Simulation summary

## Na₂HCl, thin (112̄0)-oriented layer, roughly 7 Å in thickness, a {110} face of the cubic parent, outermost chlorine substituted with bromine
DFT-LDA results
calculated lowest direct bandgap: 3.239 eV

## TiSn2Se6 (C2/m), sheet, 2 layers
DFT (PBE) results
average DOS within approximately ±0.2 eV of the Fermi level: 0.254 states/eV per atom

## ordered GeS₀.₅Se₀.₅ (Pmc2₁), isolated sheet, number of layers: 2
rev-vdW-DF2 results
remark: doubtful
CBM depth below vacuum: 3.64 eV

## Hf₂CN (P3̄m1), neutral C_N, 36-atom host supercell, chemical potentials taken from the elemental phases
SCAN results
remark: doubtful: it includes the strain energy of another functional's geometry
ΔEf: 2.18 eV

## LiHg₃ (P6₃/mmc), neutral Va_Li, 24-atom cell, Hg-rich growth conditions
r²SCAN+D3(BJ) results
remark: doubtful: it includes the strain energy of another functional's geometry
ΔEf: 0.27 eV

## PtIrSi₂ (Pmn2₁), (100) face, 5.3 Å slab
DFT (PBEsol) results
electron work function: 4.93 eV

## CoNiGeSi (Pmc2₁), (010) face, 17.5 Å slab
DFT (PBEsol) results
surface energy: 2.25 J/m²

## W₃SSe₅, isolated sheet
PET-OMAD-S (machine-learned potential) results
formation energy: -0.63 eV per atom

## wurtzite CdTe
DFT (PBEsol) results
volume per atom: 34.2 Å^3/atom
experiment: CdTe (F-43m): volume = 34.01 Å³/atom (diffraction)

## Ni2GeSi (Pmm2), (110) surface, 9.1 Å film
PW91 results
remark: doubtful: it includes the strain energy of another functional's geometry
surface energy: 0.71 J/m²

## Cd₂HgS₂Te (P3m1), P_S (next to 3 Cd and 1 Hg), 1 out of 8
PBE+D3(BJ) results
remark: doubtful: the moment doesn't fit the electron count, so bands are partly filled on this k-mesh
net spin magnetization integrated over the cell: 0.554 Bohr magnetons
maximum local spin moment: 0.136 Bohr magnetons

## Mo, Sn_Mo, 1 out of 32
r2SCAN meta-GGA results
ΔE_sub: 0.55 eV

## Pb2MoWO8 (I-4)
DFT (PBE) results
remark: doubtful: it includes the strain energy of another functional's geometry
ΔE_mix vs. I41/a PbMoO₄ and I41/a PbWO₄: 0.149 meV atom⁻¹

## Pb2RuFeO6 (Fm-3m)
MACE-MPA-0 (machine-learned potential) results
remark: not the ground state
VRH shear modulus G: 55.54 GPa
VRH-averaged elastic modulus E: 149.8 GPa
stiffness matrix element C11: 241.3 GPa
stiffness matrix element C12: 126.8 GPa
stiffness matrix element C44: 54.44 GPa
highest zone-center phonon frequency of the computed cell: 701.6 cm-1

## NiAl3 (Pnma), (010) surface, 7.4 Å film
PET-OMat-S (machine-learned potential) results
surface energy: 1.45 J/m²

## WMo2S6 (Cm), sheet, 1 layer
HSE06 hybrid DFT results
ionization potential (IP): 6.24 eV

## rhombohedral Bi₂Te₃
rev-vdW-DF2 results
calculated lowest direct bandgap: 0.264 eV
experiment: smallest direct gap = 0.18 eV

## Co2NiSn2S2 (C2/m)
DFT (PBEsol) results
volume per atom: 15.2 Å^3/atom

## ZrMoN₂ (P6̄m2), neutral Zr_Mo, 36-atom supercell
DFT (PBEsol) results
average outward displacement of the defect's nearest neighbors: 0.070 angstrom
maximum displacement of a host atom from its unrelaxed position: 0.070 angstrom

## Pb₆S₃SeTe₂ (P2/m), (110) face, 11.5 Å slab
DFT-LDA results
CBM depth below vacuum: 4.33 eV

## Hf₃TaNb₂N₆ (P3m1), Zr_Hf (site 1 of 3), 1 out of 12
r2SCAN meta-GGA results
average DOS within approximately ±0.4 eV of the Fermi level: 0.291 states/eV per atom

## delta-MoN (P6₃mc), neutral Va_Mo (site 2 of 2), 32-atom cell, N-rich growth conditions
PET-MAD-S 1.6 (machine-learned potential) results
ΔEf: -0.24 eV

## ordered Sn₁.₅Ge₁.₅N₄ (R3̄m), In_Ge (4-fold site), 1 out of 6
r2SCAN meta-GGA results
remark: doubtful
net spin magnetization integrated over the cell: 0.990 Bohr magnetons

## MgCdZn₃Se₅ (R3m), (112̄0) face, 8.2 Å slab
PBE+D3 results
CBM depth below vacuum: 3.72 eV

## Cu₂Ag₂In₃Sn (Pmm2)
DFT (PBE) results
calculated band gap Eg: 0.00 eV

## Ti, thin (101̄0)-oriented layer, approximately 13 Å thick, with Ta on the outermost Ti sites
DFT (PBE) results
average DOS within approximately ±0.2 eV of the Fermi level: 1.417 states/eV per atom

## NbWS₄ (R3m), neutral Va_W, 24-atom host supercell, chemical potentials taken from the elemental phases
PBE+D3(BJ) results
ΔEf: 6.26 eV

## TiSe (P63/mmc)
DFT (PBEsol) results
remark: doubtful
⟨vF⟩: 2.538 10⁵ m/s

## Be₂PI (R3m), isolated sheet, number of layers: 2
HSE06 hybrid DFT results
calculated lowest direct bandgap: 2.328 eV

## LaFe₄P₁₂ (Im3̄), neutral Va_Fe, 34-atom host supercell, chemical potentials taken from the elemental phases
revTPSS results
remark: doubtful: it includes the strain energy of another functional's geometry
ΔEf: 3.80 eV

## In₂GaAlO₆ (R3), neutral Ga_In (site 1 of 2), 40-atom host supercell, chemical potentials taken from the elemental phases
PBE+D3 results
remark: doubtful: it includes the strain energy of another functional's geometry
ΔEf: -0.35 eV

## HfZr2N3 (Pmmn), (010) surface, 4.6 Å film
DFT (PBE) results
average distance from each atom to its closest neighbor: 2.234 angstrom
slab thickness between the outermost nuclei: 2.438 angstrom
shortest interatomic distance: 2.171 angstrom